Calculated properties

- Ti-Mn-Ga compound TiMn$_{2}$Ga$_{5}$ (I4/mmm): PBEsol+DMFT at 600 K with a fixed double counting, paramagnetic paramagnet's gap by DMFT 0.0 eV, largest instantaneous local moment along one axis by DMFT 3.08 μB, paramagnet's largest lasting local moment along one axis by DMFT 2.71 μB
- copper magnesium indium telluride (CuMgInTe$_{3}$) (Cm), (51$\bar{2}$)-oriented surface: r2SCAN+rVV10 surface energy 0.47 J/m²
- zirconium copper antimonide (Zr$_{2}$CuSb$_{3}$) (P$\bar{4}$m2): r2SCAN magnetic moment 0.00 μB per atom
- magnesium indium gallium selenide (MgInGaSe$_{4}$) (I$\bar{4}$): r2SCAN+rVV10 formation energy -0.92 eV per atom
- rock-salt YAs (Fm-3m): r2SCAN bulk modulus 82 GPa
- ZnAlAsS (R3m): HSE06 computed band gap 2.27 eV
- olivine-type Mg$_{2}$SnS$_{4}$: r2SCAN magnetic moment 0.00 μB per atom
- Mn2YGeC (Cmcm, orthorhombic), (110) face: r2SCAN surface energy 1.90 J/m²
- strontium iridium nitride (Sr$_{3}$IrN$_{3}$) (P6$_{3}$/m), (11$\bar{2}$0)-oriented surface: r2SCAN surface energy 0.65 J/m²
- Zr-Pd-In compound ZrPd$_{15}$In$_{4}$ (P4/mmm): r2SCAN density 11.13 g/cm³, energy above competing phases 19 meV/atom, cohesive energy 4.40 eV/atom, states at Fermi level 0.59 per eV per atom
- lithium hafnium hydride (LiHf$_{2}$H$_{6}$) (Immm): r2SCAN volume 8.4 Å³ per atom
- P (P63/mmc): r2SCAN formation energy 0.05 eV per atom; vs experiment: P (red, triclinic): formation enthalpy -17.6 kJ/mol (298 K)
- tungsten cobalt boride (WCoB) (Pnma): the RPA on the volume (on r2SCAN's orbitals) volume by the RPA 10.19 Å³ per atom; vs experiment: volume 10.20 Å³/atom (diffraction)
- calcium chromium oxide (Ca$_{2}$CrO$_{4}$) (Pna2$_{1}$): a test of r2SCAN+U's magnetic order (no splitting calculated) (remark: not an altermagnet) mean altermagnetic splitting in HSE06 0.000 eV
- Zr2Mo2C3 (C2/m): r2SCAN+DMFT at 600 K with a fixed double counting magnetic ions' share of the states at the poorer edge of the gap by DMFT, taken as 0 if there is no gap or a wide band sets it 0.00 %
- potassium copper selenide (KCuSe$_{2}$) (Pmmm): r2SCAN+rVV10 bulk modulus 34 GPa
- Na$_{4}$B$_{2}$O$_{5}$ (C2/c): the RPA on formation and cohesion (on r2SCAN's orbitals) cohesive energy by the RPA 4.82 eV per atom, formation energy by the RPA -2.32 eV per atom
- BaRh2Ge4S6 (Pbca): r2SCAN+rVV10 formation energy -0.90 eV per atom
- ZnGaAsS (R3m): AFQMC on cohesion (with the RPA's size correction) cohesive energy by AFQMC 3.26 eV per atom, share of the cohesive energy that comes from correlation 43 %
- K$_{3}$B$_{6}$O$_{10}$Br(10$\bar{1}$1) slab (R3m): r2SCAN+rVV10 (remark: may be polar) surface energy 0.69 J/m²
- LaMn2P2 (I4/mmm): revTPSS (remark: the magnetic order is undecided) magnetic moment 0.69 μB per atom
- lanthanum silicide (LaSi$_{5}$) (C2/m): r2SCAN volume 21.0 Å³ per atom
- hafnium sulfide (Hf$_{3}$S$_{4}$) (Cmmm): r2SCAN magnetic moment 0.00 μB per atom
- titanium vanadium oxide (Ti$_{2}$VO$_{4}$) (C2/c), start: HSE06: spin-polarised G₀W₀@HSE06 (with PBEsol+U's spin-orbit coupling added) band gap by G0W0 from HSE06 with spin-orbit coupling 2.17 eV, splitting of the conduction edge between the spins by G0W0 from HSE06 with spin-orbit coupling 0.00 eV, margin from the conduction edge up to the lowest empty d level by G0W0 from HSE06 with spin-orbit coupling 0.00 eV